AlTi6Mg (P-6m2) was studied in r2SCAN, where its magnetic moment equals 0.0 μB per atom.
Experiment gives ZnGd (Pm-3m) a volume of 23.68 Å³/atom (diffraction). Within PBE, B2 ZnGd is found to have a volume of 23 Å³ per atom.
AuPtRbCs2 (P3m1) was studied in HSEsol, where its volume equals 41 Å³ per atom.
GeSi2As (P-3m1) was studied in r2SCAN, where its density equals 3.74 g/cm³, its energy above competing phases equals 41 meV/atom and its cohesive energy equals 4.04 eV/atom.
MgCm2TiO6 (R-3) was studied in r2SCAN, where its formation energy equals -3.4 eV per atom.
Sn3Co4Zr3 (Imm2) was studied in r2SCAN, where its largest atomic moment equals 1.46 μB, its magnetisation equals 0.00 T and its size of the spin polarisation at Fermi level equals 0.0 %.
Within HSE06, Rb5AuBi2 (C2/m) is found to have a band gap by HSE06 of 0.60 eV.
Within r2SCAN, AuAgF6 (R-3m) is found to have a formation energy of -1.1 eV per atom.
Within G₀W₀@r2SCAN, RbK3S2 (P-4m2) is found to have a least direct gap by G0W0 from r2SCAN of 4.17 eV and an excess of the least direct gap over the band gap by G0W0 from r2SCAN of 0.08 eV.
potassium hexachlorotungstate(IV) (I4/m) was studied in r2SCAN+rVV10, where its density equals 3.39 g/cm³, its energy above competing phases equals -31 meV/atom and its cohesive energy equals 3.71 eV/atom.
Within r2SCAN+rVV10, Hg2CsI5 (P321) is found to have a magnetic moment of 0.0 μB per atom.
Within PBE, Al2CoMn (I4/mmm) is found to have a density of 5.58 g/cm³, an energy above competing phases of 69 meV/atom, a cohesive energy of 4.30 eV/atom and a states at Fermi level of 0.66 per eV per atom.
Within r2SCAN, Ho4K2O7 (R32) is found to have a formation energy of -3.0 eV per atom.
In the lab, CaB2O4 (orthorhombic, Pbcn) shows a formation enthalpy of -2031 kJ/mol. Within r2SCAN, CaB2O4 (C2) is found to have a formation energy of -2.9 eV per atom.
Within r2SCAN, Bi3Sn5Au2Pd2 (P1) (spin-unpolarized) is found to have a formation energy of -0.1 eV per atom.
Rh2La2Li (P4/mbm) was studied in r2SCAN+rVV10, where its density equals 7.20 g/cm³, its energy above competing phases equals 117 meV/atom, its cohesive energy equals 4.85 eV/atom and its states at Fermi level equals 0.56 per eV per atom.